{"compound": "CdCu2GeSeTe3", "space_group": "Cm", "system": "-1.5% biaxial strain in the (001) plane", "method": "HSE03+SOC", "theoretical direct band gap [eV]": 0.381}
{"compound": "TiHf2S6", "space_group": "P-3m1", "system": "+2% biaxial strain in the (0001) plane", "method": "rev-vdW-DF2", "theoretical direct band gap [eV]": 0.553}
{"compound": "BiLi2NaI6", "space_group": "R3", "system": "-1.5% biaxial strain in the (0001) plane", "method": "AM05", "theoretical direct band gap [eV]": 2.755}
{"compound": "Fr2CuAgTiS4", "space_group": "C222", "method": "TM", "theoretical direct band gap [eV]": 1.951}
{"compound": "ZrSi2C3", "space_group": "Imm2", "system": "-1.5% uniaxial strain along [010]", "method": "hybrid DFT (HSE06)", "theoretical direct band gap [eV]": 1.183, "strain energy [meV atom⁻¹]": 1.831, "uniaxial stress (+ tensile, − compressive) [GPa]": -3.260}
{"compound": "BiTaO5", "space_group": "C2/c", "system": "on the lattice of VBiO5", "method": "hybrid DFT (HSE06)", "theoretical direct band gap [eV]": 2.644}
{"compound": "tellurium dioxide", "space_group": "C2", "system": "+3% biaxial strain in the (100) plane, other dimensions held", "method": "r2SCAN+SOC", "theoretical direct band gap [eV]": 3.519, "lab value": "unstrained TeO2 (alpha-TeO2 (paratellurite), P41212): smallest direct gap 3.79 eV (powder, diffuse reflectance spectroscopy)"}
{"compound": "rutile stannic oxide", "system": "+1.5% biaxial strain in the (100) plane, other dimensions held", "method": "GLLB-SC", "theoretical direct band gap [eV]": 2.842, "lab value": "unstrained SnO2 (tetragonal, P42/mnm): band gap 3.6 eV"}